C15 ScIr2 (Fd-3m), +1.6% biaxial strain in the (110) plane
functional: PBEsol
volume per atom: 16.7 Å³/atom
expt.: unstrained ScIr2 (Fd-3m): volume = 16.53 Å³/atom (diffraction)

PbGeO₂ (Cmc2₁, No. 36)
functional: rev-vdW-DF2
mass per unit volume: 7.825 g/cc
mean nearest-neighbour (NN) spacing: 1.996 Å
unit-cell edge length a: 4.872 Å
b-axis length: 5.041 Å
lattice parameter c: 10.78 Å
mean distance between the lead site and the 4 closest atoms: 2.461 Å

GeSi₃O₈ (Cmmm, No. 65), biaxial ε∥ = +3%, (001) plane
functional: PBEsol
volume per atom: 8.6 Å³/atom

TiMoRu2 (P4/mmm)
functional: PBEsol
volume per atom: 14.3 Å³/atom

vacancy-ordered double perovskite Cs2SnCl6 (Fm-3m), -3% biaxial strain in the (110) plane, other dimensions held
functional: PBE
remark: doubtful
harmonic average of the effective mass of holes over crystal directions: 1.917 m_0

ScTeCl, two-dimensional (2D) nanosheet, at the lattice parameters of GaTeCl
functional: PBEsol
ionization potential: 7.14 eV

MgZnF₄ (I4₁/amd, No. 141), at 5 GPa
functional: PBE+D3
volume per atom: 10.1 Å³/atom

TaNb3Bi4 (Pmm2), at 1.5 GPa
functional: PET-OMAD-S (machine-learned potential)
volume per atom: 22.1 Å³/atom

HoGdOs (Pnma, No. 62)
functional: PBE+U
unit-cell edge length a: 7.452 Å
b-axis length: 4.410 Å
lattice parameter c: 8.921 Å

MnNiP₂S₆ (C2, No. 5)
functional: LDA
magnetic moment per atom: 0.30 μB per atom

CsPbClBr2 (P4/mmm)
functional: LDA
volume per atom: 37.3 Å³/atom

GeC₃O₈ (C2, No. 5), biaxial ε∥ = +1.5%, (001) plane
functional: LDA
harmonic average of the effective mass of holes over crystal directions: 1.996 m_0